Simulation summary

Compound  Space group  Case  lab value  Functional  Calculated Eg [eV]
chromite (Cr2FeO4)  -  -  Cr2FeO4 (Fddd): band gap = 2.5 eV (single crystal, 10 K, optical conductivity onset from reflectivity)  AM05  0.00
AlCu  #187  +2.4% biaxial strain parallel to (0001)  unstrained AlCu (body-centered orthorhombic): band gap = 0 eV (metallic, no gap)  vdW-DF2  0.00
HfWO5  Pmn21  at 16 GPa  -  HSE06@PBE  2.33
Al2AsCaGa  #156  uniaxially strained by -1% along [0001]  -  PBE  0.00
GeSiC2  P-4m2  -2.25% biaxial strain in the (001) plane  -  HSE06@PBE  2.15
D023 Al3Hf  -  uniaxially strained by +1% along [001]  unstrained Al3Hf (I4/mmm): band gap = 0 eV (metallic, no gap)  PBE  0.00
I2O6S  #15  -  -  PBE+D3(BJ)  1.85
O4SnZn3  #8  -  -  HSE06@PBE  1.51
ordered In0.2Ga0.4Al0.4Sb  #160  -  -  LDA  0.00
AlB3N4  #25  P = 1 GPa  -  HSE06+D3(BJ)  3.65
AsGa3Sb2  #156  -  -  LDA  0.00
In2CTe  R3m  -  -  r2SCAN+rVV10  0.00